Calculated properties

crystal; space group; system; theory; remark; result; experiment
La2NiSnO6; P4/mmm, tetragonal; using the La2NiGeO6 cell parameters; DFT (LDA); doubtful; largest spin moment on one atom 0.413 μB; -
MgFeCr4O8; Imm2, orthorhombic; -; DFT-PBEsol; -; largest spin moment on one atom 3.132 μB; -
MnO2; P4_2nm, tetragonal; -; revPBE; -; largest spin moment on one atom 2.490 μB; MnO2 (P42/mnm): ordered moment = 2.34 μB (for Mn)
Mg2Mn2As; Fmm2, orthorhombic; -; DFT-PBE; -; largest spin moment on one atom 2.930 μB; -
LaFeO3; R-3c; -; DFT-HSE06; -; largest spin moment on one atom 4.244 μB; LaFeO3 (orthorhombic perovskite, Pnma): ordered moment = 3.9 μB (for Fe)
FeF2; P42/mnm; -; DFT-PBEsol; -; largest spin moment on one atom 3.563 μB; ordered moment = 4.05 μB (rutile, powder, for Fe, neutron diffraction)
double perovskite Sc2MnNiO6; -; -; DFT-r2SCAN; -; largest spin moment on one atom 2.950 μB; -
NaCo2SbO4; P4/nmm, tetragonal; -; DFT-r2SCAN; -; largest spin moment on one atom 2.560 μB; -
Rb2VF5; Cmcm, orthorhombic; -; PBE+U; -; largest spin moment on one atom 1.890 μB; -
La2MnNiO6; Fm-3m, cubic; -; revPBE; -; largest spin moment on one atom 2.832 μB; La2MnNiO6 (double perovskite): ordered moment = 3 μB (ceramic, for Mn, neutron diffraction)
ZrVS3Se; P3m1, trigonal; -; PBE+D3(BJ); -; largest spin moment on one atom 1.115 μB; -
CoNiF4; Cmmm, orthorhombic; (001) biaxial strain, ε = +2.4%; LDA (VWN)+U; -; largest spin moment on one atom 2.736 μB; -
Na4FeO3; Cc; spins alternating (001) planes; DFT-PBEsol; -; "largest spin moment on one atom 3.304 μB; energy relative to the ferromagnetic start -8.82 meV per Fe atom"; -
Ge2VSbTe5; P3m1, trigonal; -; HSEsol; -; largest spin moment on one atom 2.103 μB; -
antiperovskite MgCCo3; -; -; DFT-PBE; -; largest spin moment on one atom 0.394 μB; -
ScIrCo; Pnma, orthorhombic; -; DFT-PBE; -; largest spin moment on one atom 1.410 μB; -
FeSb2; Pnnm, orthorhombic; -; DFT-PBEsol; -; largest spin moment on one atom 1.281 μB; -
CrSe2; -; two-dimensional structure; DFT-HSE06; not the ground state; largest spin moment on one atom 2.950 μB; -
stannite-type Cu2CoSiS4; -; (001) biaxial strain, ε = +0.8%; DFT-r2SCAN; -; "largest spin moment on one atom 2.358 μB; energy relative to the unstrained cell 0.650 meV/atom; mean in-plane stress, positive in tension 0.893 GPa"; -
VSSe; -; two-dimensional structure; DFT-HSE06; -; largest spin moment on one atom 1.219 μB; -
beta-Mn2V2O7; -; (100) biaxial strain, ε = +3%; B3LYP; -; largest spin moment on one atom 4.448 μB; unstrained Mn2V2O7 (alpha, triclinic, P-1): ordered moment = 5.19 μB (single crystal, for Mn, 4 K, single-crystal neutron diffraction refinement)
Ge2V2Te5; P3m1; -; rVV10; -; "largest spin moment on one atom 2.431 μB; energy relative to the P-3m1 order with 29% unlike pairs -18.77 meV/atom"; -
MnSeO4; Cmcm; spins ferromagnetic; SCAN; -; largest spin moment on one atom 4.545 μB; MnSeO4 (α, NiSO4 type, Cmcm): ordered moment = 4.76 μB (for Mn, 5 K, neutron diffraction)
Na3FeO4; Pmn21; -0.8% biaxial strain in the (001) plane; LDA+U; -; largest spin moment on one atom 2.464 μB; -